## FePd2Pt (Fmmm), ferromagnetic
DFT (PBE) results
density of states within about 0.4 eV of the Fermi level: 0.934 states/eV per atom
spin polarisation near the Fermi level: -24.58 %
largest spin moment on one atom: 3.208 μB

## Ta3AlC2 MAX phase, +0.75% isotropic strain within the (10-10) plane
optB88-vdW results
density of states within about 0.4 eV of the Fermi level: 0.203 states/eV per atom

## PdNi5Al6 (C2/m), +1.5% isotropic strain within the (010) plane
DFT (PBEsol) results
density of states within about 0.4 eV of the Fermi level: 0.412 states/eV per atom
energy relative to the unstrained cell: 2.694 meV/atom
mean in-plane stress, positive in tension: 2.813 GPa

## CrB2 (P6_3/mmc), in the WB2 lattice
r²SCAN+rVV10 results
density of states within about 0.4 eV of the Fermi level: 0.482 states/eV per atom
shear modulus (Hill average): 159.1 GPa
Young's modulus (Hill average): 345.4 GPa
elastic constant C11: 404.6 GPa
elastic constant C12: 37.48 GPa
elastic constant C13: 12.47 GPa
observed: unstrained CrB2 (P6/mmm): shear modulus = 175 GPa (single crystal, 300 K, rectangular parallelepiped resonance), Young's modulus = 540 GPa

## delta3-MoN, +1.5% isotropic strain within the (0001) plane
r²SCAN+D3(BJ)+SOC results
density of states within about 0.4 eV of the Fermi level: 0.359 states/eV per atom

## V2W5N7 (Amm2), strained +1.5% in shear between [010] and [001]
DFT (r2SCAN) results
density of states within about 0.4 eV of the Fermi level: 0.490 states/eV per atom

## ordered CoGe1.75Si0.25 (C2), +1.5% uniaxial strain parallel to [100]
DFT-LDA results
density of states within about 0.4 eV of the Fermi level: 0.440 states/eV per atom

## RuFe2Pd (P4/mmm), -1.6% isotropic strain within the (001) plane
DFT (PBE) results
remark: doubtful
density of states within about 0.4 eV of the Fermi level: 1.242 states/eV per atom
largest spin moment on one atom: 2.969 μB
energy relative to the unstrained cell: 3.910 meV/atom
mean in-plane stress, positive in tension: -2.433 GPa

## Li3Fe3TeO8 (R-3m), +1.6% uniaxial strain parallel to [0001]
DFT (PBEsol) results
remark: doubtful
density of states within about 0.4 eV of the Fermi level: 0.396 states/eV per atom
spin polarisation near the Fermi level: -86.58 %

## Mo3ReS8 (Pmm2), -4.5% biaxial strain parallel to (010), zero out-of-plane strain
DFT (PBE) results
remark: doubtful: the average over energy may be far from the value at the Fermi level itself, and can even change the other way
density of states within about 0.4 eV of the Fermi level: 0.215 states/eV per atom

## TiTaSi4 (P2_1/m), -1% isotropic strain within the (001) plane
DFT-LDA results
density of states within about 0.4 eV of the Fermi level: 0.399 states/eV per atom
energy relative to the unstrained cell: 2.720 meV/atom
mean in-plane stress, positive in tension: -2.955 GPa

## Al3B5P8 (P3m1)
optB88-vdW results
density of states within about 0.4 eV of the Fermi level: 0.208 states/eV per atom

## Zr3Si3C4Ge2 (P3m1)
DFT (r2SCAN) results
density of states within about 0.4 eV of the Fermi level: 0.287 states/eV per atom

## MnCoNi2 (Pmmm), +0.5% uniaxial strain parallel to [001]
DFT (PBEsol) results
density of states within about 0.4 eV of the Fermi level: 1.270 states/eV per atom
largest spin moment on one atom: 2.749 μB
energy relative to the unstrained cell: 0.210 meV/atom
uniaxial stress, positive in tension: 1.380 GPa

## HfNbN2 (C2/m), R-3m-type ordering
r²SCAN+rVV10 results
density of states within about 0.4 eV of the Fermi level: 0.319 states/eV per atom

## CoBrI (R3m)
rev-vdW-DF2 results
remark: doubtful
density of states within about 0.4 eV of the Fermi level: 1.299 states/eV per atom

## In3PSb2 (Cmcm)
DFT (PBE) results
remark: doubtful: the cells may differ in a second way, such as a distortion that only some of them made, so their differences needn't come from the stated change
density of states within about 0.4 eV of the Fermi level: 0.446 states/eV per atom
energy relative to the I4/mmm order: -27.69 meV/atom

## WReSeTe3 (Pm)
LAK results
density of states within about 0.4 eV of the Fermi level: 0.317 states/eV per atom

## Ti2GeSi3 (C222), +1.5% uniaxial strain along [001], other dimensions held
DFT (r2SCAN) results
remark: doubtful: the average over energy may be far from the value at the Fermi level itself, and can even change the other way
density of states within about 0.4 eV of the Fermi level: 0.348 states/eV per atom

## ordered Au3Ga0.5Al0.5Cl6 (R-3m)
DFT (PBEsol) results
remark: doubtful
density of states within about 0.4 eV of the Fermi level: 0.291 states/eV per atom

## AlB2P3 (P-3m1)
PBE+D3 results
density of states within about 0.4 eV of the Fermi level: 0.238 states/eV per atom

## ordered CrW0.5Mo0.5N2 (P3m1), +0.8% isotropic strain within the (0001) plane
DFT-LDA results
density of states within about 0.4 eV of the Fermi level: 0.554 states/eV per atom
energy relative to the unstrained cell: 2.822 meV/atom
mean in-plane stress, positive in tension: 6.202 GPa

## Na5LiSe6 (P-62m), at 6 GPa
DFT-LDA results
density of states within about 0.4 eV of the Fermi level: 0.351 states/eV per atom

## TiIr2NbO8 (Imm2)
LAK results
remark: doubtful
density of states within about 0.4 eV of the Fermi level: 0.319 states/eV per atom